Q: What does PBE give for V<sub>S</sub> (q = 0) in a sheet of gallium(II) sulfide (GaS) (36 atoms/cell)?
A: The valence band maximum below the vacuum level is 5.8 eV.

Q: What does PBEsol give for Bi<sub>Pb</sub> (site 1 of 3) in O<sub>9</sub>Pb<sub>3</sub>Ti<sub>2</sub>Zr (space group #99) (1/6 substitution)?
A: The lattice constant a is 3.970 Å, the lattice constant c is 12.48 Å, the average bond length at the dopant site (4 nearest neighbors) is 2.329 Å and the relative change in volume per atom is -0.049 %.

Q: What does HSEsol give for the (1 1 0) surface of tantalum phosphide (TaP) (space group #109) (8.3-Å-thick slab) (remark: doubtful: the step to a band edge, which was taken from another method's bands, may not hold here)?
A: The theoretical E<sub>gap</sub> is 0.3 eV.
Measurements on bulk TaP (I41md) find a band gap of 0 eV (metallic, no gap).

Task: estimate the r2SCAN+rVV10 result for Se<sub>4</sub>SnTa (space group #164).
Answer: DOS near E<sub>F</sub> (about ±0.4 eV) 0.304 states/eV per atom